DFT results

Task: estimate the r2SCAN meta-GGA result for Ta3Nb4VN8 (Cm) (+2.4% biaxial strain in the (001) plane).
Answer: a 16.62 Å, b 2.999 Å, unit cell dimension c 7.572 Å, mass density 10.18 g/cm^3, mean NN distance 2.197 Å and shortest Ta–X distance (X in the first shell) 2.193 Å

Q: What does GGA-PBE give for tetragonal ZrOS?
A: The a is 3.611 Å, the unit cell dimension c is 6.392 Å, the mass density is 5.550 g/cm^3 and the mean NN distance is 2.384 Å.
In experiments on ZrOS (phase not stated), the density is 4.87 g/cm³.

Task: estimate the GGA-PBE result for Zr2NiP (P21/m) (+0.8% biaxial strain in the (001) plane).
Answer: a 5.305 Å, b 3.677 Å, unit cell dimension c 7.440 Å, mass density 6.659 g/cm^3, mean NN distance 2.511 Å and shortest Zr–X distance (X in the first shell) 2.674 Å
In experiments on Zr2NiP (P21/m), a = 5.264, b = 3.676, c = 7.293 Å (experimental cell quoted from ICSD 84826, on the paper's own axes).

Q: What does GGA-PBE give for Na2Ti2Sb2O (I4/mmm, #139) (+2.4% (001) biaxial strain)?
A: The a is 4.247 Å, the unit cell dimension c is 16.48 Å, the mass density is 4.482 g/cm^3, the mean NN distance is 2.589 Å, the shortest Sb–X distance (X in the first shell) is 2.913 Å and the largest Sb–ligand distance in the first coordination shell is 3.605 Å.
Experiment gives unstrained Na2Ti2Sb2O (anti-K2NiF4 type, I4/mmm) a = 4.144, c = 16.561 Å.

Task: estimate the PBE+U result for Fe2Co2Al2O9 (Pbam, #55).
Answer: a 7.696 Å, b 7.781 Å and unit cell dimension c 5.968 Å

Q: What does GGA-PBE give for beta-CuCl (+1% [1-100] uniaxial strain)?
A: The a is 3.854 Å, the unit cell dimension c is 6.324 Å, the mass density is 4.073 g/cm^3, the mean NN distance is 2.345 Å, the shortest Cu–X distance (X in the first shell) is 2.345 Å and the largest Cu–ligand distance in the first coordination shell is 2.364 Å.
Experiment gives unstrained CuCl (sphalerite, F-43m) a density of 4.139 g/cm³ (298 K, X-ray density). Experiment gives unstrained CuCl (wurtzite, P63mc) a = 3.91, c = 6.42 Å (high-temperature phase).

Task: estimate the GGA-PBE result for MgMnS2 (Cm, #8) (remark: not the ground state).
Answer: a 6.292 Å, b 3.636 Å, unit cell dimension c 6.617 Å, mass density 3.305 g/cm^3, mean NN distance 2.596 Å and β (conventional cell) 107.9 degrees

Task: estimate the PBE+D3(BJ) result for ReSSe (P6_3mc, #186) (at a pressure of 1 GPa).
Answer: a 3.114 Å, unit cell dimension c 12.47 Å, mass density 9.425 g/cm^3, mean NN distance 2.433 Å, shortest Se–X distance (X in the first shell) 2.573 Å and largest Se–ligand distance in the first coordination shell 2.573 Å

Q: What does GGA-PBEsol give for InGaPSb (Cm, #8)?
A: The a is 14.01 Å, the b is 4.231 Å, the unit cell dimension c is 12.01 Å, the mass density is 5.233 g/cm^3, the mean NN distance is 2.482 Å and the β (conventional cell) is 115.6 degrees.

Task: estimate the PBE+D3(BJ) result for LiScS2 (P3m1, #156) (+1.5% (0001) biaxial strain).
Answer: a 3.986 Å, unit cell dimension c 17.97 Å, mass density 2.337 g/cm^3, mean NN distance 2.401 Å, shortest S–X distance (X in the first shell) 2.307 Å and largest S–ligand distance in the first coordination shell 2.802 Å

Task: estimate the GGA-PBEsol result for Pt2Pd2GeSi3 (Pm).
Answer: a 5.600 Å, b 3.577 Å, unit cell dimension c 6.010 Å, mass density 10.48 g/cm^3, mean NN distance 2.432 Å and β (conventional cell) 90.12 degrees

Q: What does GGA-PBEsol give for MoCoSi (Amm2, #38) (+0.5% [001] uniaxial strain)?
A: The a is 7.367 Å, the b is 4.783 Å, the unit cell dimension c is 8.176 Å, the mass density is 8.436 g/cm^3, the mean NN distance is 2.400 Å and the shortest Mo–X distance (X in the first shell) is 2.656 Å.

Q: What does GGA-PBE give for ordered Sn0.25Ge0.75S (Cmmm, #65)?
A: The a is 7.839 Å, the b is 11.07 Å, the unit cell dimension c is 3.913 Å, the mass density is 4.548 g/cm^3 and the mean NN distance is 2.734 Å.

Task: estimate the GGA-PBEsol result for La3YO6 (Cm) (-1% biaxial strain in the (001) plane).
Answer: a 13.49 Å, b 3.820 Å, unit cell dimension c 6.690 Å, mass density 6.635 g/cm^3, mean NN distance 2.320 Å and shortest Y–X distance (X in the first shell) 2.207 Å

Q: What does GGA-PBE give for CaVSi2 (Pnma, #62)?
A: The a is 7.683 Å, the b is 3.717 Å and the unit cell dimension c is 10.26 Å.

Task: estimate the GGA-PBE result for FeNiP (Pm, #6) (+1% (010) biaxial strain).
Answer: a 5.858 Å, b 3.351 Å, unit cell dimension c 5.889 Å, mass density 7.223 g/cm^3, mean NN distance 2.245 Å and shortest Fe–X distance (X in the first shell) 2.168 Å

Task: estimate the GGA-PBE result for fluorite-type NiSi2 (-2% (111) biaxial strain).
Answer: a 5.404 Å, mass density 4.840 g/cm^3, mean NN distance 2.331 Å, shortest Ni–X distance (X in the first shell) 2.331 Å, largest Ni–ligand distance in the first coordination shell 2.368 Å and (111) out-of-plane strain 1.756 %
Experimentally, unstrained NiSi2 (Fm-3m) has a density of 4.83 g/cm³. Experimentally, unstrained NiSi2 (cubic, Fm-3m) has a = 5.406 Å.

Q: What does GGA-PBEsol give for Ce3ZrO8 (C2/m) (at 5 GPa)?
A: The a is 12.33 Å, the b is 3.743 Å, the unit cell dimension c is 6.462 Å, the mass density is 7.231 g/cm^3, the mean NN distance is 2.238 Å and the shortest Zr–X distance (X in the first shell) is 2.189 Å.

Q: What does r2SCAN meta-GGA give for jadeite (NaAlSi2O6) (C2/c) (+1.5% biaxial strain in the (001) plane)?
A: The a is 9.569 Å, the b is 8.684 Å, the unit cell dimension c is 5.217 Å, the mass density is 3.266 g/cm^3, the mean NN distance is 1.721 Å and the shortest Si–X distance (X in the first shell) is 1.603 Å.
When NaAlSi2O6 (C2/c) is measured, a = 9.428, b = 8.565, c = 5.226 Å (single crystal, single-crystal X-ray diffraction, on the paper's own axes). When unstrained NaAlSi2O6 (jadeite, C2/c) is measured, the density is 3.34 g/cm³ (specific gravity).

Task: estimate the GGA-PBEsol result for TaNbO5 (P2/m, #10).
Answer: a 6.194 Å, b 3.783 Å, unit cell dimension c 7.330 Å, mass density 6.842 g/cm^3, mean NN distance 1.950 Å and β (conventional cell) 90.35 degrees

Task: estimate the PBE+U result for Ag2MnO2F (P-3m1, #164).
Answer: a 3.105 Å and unit cell dimension c 18.54 Å

Task: estimate the GGA-PBEsol result for Fe2S3O12 (R-3) (-2% biaxial strain in the (0001) plane).
Answer: a 8.116 Å, unit cell dimension c 22.77 Å, mass density 3.067 g/cm^3, mean NN distance 1.537 Å, shortest O–X distance (X in the first shell) 1.474 Å and largest O–ligand distance in the first coordination shell 1.482 Å
Measurements on unstrained Fe2S3O12 (R-3) find a = 8.232, c = 22.17 Å (X-ray powder diffraction). Measurements on unstrained Fe2S3O12 (rhombohedral, R-3) find a density of 3.1 g/cm³ (298 K).

Task: estimate the GGA-PBEsol result for anti-NiAs-type NbN.
Answer: a 2.957 Å, unit cell dimension c 5.506 Å, mass density 8.515 g/cm^3, mean NN distance 2.193 Å, shortest N–X distance (X in the first shell) 2.193 Å and largest N–ligand distance in the first coordination shell 2.193 Å
When it is measured, a = 2.97, c = 5.55 Å (δ'). When NbN (B1 (NaCl), Fm-3m) is measured, the density is 8.43 g/cm³.

Q: What does GGA-PBE give for LaV6Sn5 (R-3m, #166)?
A: The a is 5.605 Å and the unit cell dimension c is 50.17 Å.

Task: estimate the r²SCAN+D3(BJ) result for 1T-TiTe2 (-1.6% (0001) biaxial strain).
Answer: a 3.718 Å, unit cell dimension c 6.636 Å, mass density 6.333 g/cm^3, mean NN distance 2.752 Å, shortest Ti–X distance (X in the first shell) 2.752 Å and largest Ti–ligand distance in the first coordination shell 2.752 Å
Experimentally, unstrained TiTe2 (CdI2 type, P-3m1) has a = 3.79, c = 6.45 Å and a density of 6.26 g/cm³ (X-ray diffraction).

Task: estimate the GGA-PBE result for Fe2CoPt (Pmm2, #25) (-0.8% (001) biaxial strain).
Answer: a 2.777 Å, b 5.657 Å, unit cell dimension c 9.692 Å, mass density 11.97 g/cm^3, mean NN distance 2.477 Å and shortest Co–X distance (X in the first shell) 2.408 Å

Q: What does GGA-PBEsol give for TiTaSiGe (Pmm2, #25)?
A: The a is 3.524 Å, the b is 7.591 Å, the unit cell dimension c is 4.622 Å, the mass density is 8.849 g/cm^3 and the mean NN distance is 2.578 Å.

Task: estimate the DFT-LDA result for wurtzite BN (-1% [1-100] uniaxial strain).
Answer: a 2.509 Å, unit cell dimension c 4.183 Å, mass density 3.594 g/cm^3, mean NN distance 1.540 Å, shortest N–X distance (X in the first shell) 1.540 Å and largest N–ligand distance in the first coordination shell 1.565 Å
As measured, unstrained BN (wurtzite, P63mc) has a = 2.55 Å (300 K) and a density of 3.48 g/cm³ (300 K).

Q: What does DFT-LDA give for Mo2C (Pbcn, #60) (+1% (001) biaxial strain)?
A: The a is 4.736 Å, the b is 6.027 Å, the unit cell dimension c is 5.108 Å, the mass density is 9.290 g/cm^3, the mean NN distance is 2.074 Å and the shortest C–X distance (X in the first shell) is 2.074 Å.
In the lab, Mo2C (Pbcn) shows a = 4.737, b = 6.032, c = 5.202 Å (powder XRD, on the paper's own axes). In the lab, unstrained Mo2C (orthorhombic, Pbcn) shows a density of 9.18 g/cm³ (298 K).

Task: estimate the PBE+D3(BJ) result for InAl5N3As3 (P3m1) (at 4 GPa).
Answer: a 3.211 Å, unit cell dimension c 20.85 Å, mass density 4.607 g/cm^3, mean NN distance 2.068 Å, shortest Al–X distance (X in the first shell) 1.834 Å and largest Al–ligand distance in the first coordination shell 1.964 Å

Task: estimate the GGA-PBE result for ordered Ge0.75Si0.25 (P3m1, #156).
Answer: a 4.005 Å, unit cell dimension c 6.610 Å, mass density 4.449 g/cm^3 and mean NN distance 2.450 Å

Q: What does GGA-PBE give for argutite (GeO2) (initially in the rutile phase)?
A: The a is 4.470 Å, the unit cell dimension c is 2.894 Å, the mass density is 6.009 g/cm^3, the mean NN distance is 1.892 Å and the minimum nearest-neighbour distance for Ge is 1.892 Å.
Measurements on it find a = 4.403, c = 2.866 Å (rutile) and a density of 6.239 g/cm³ (tetragonal, 298 K).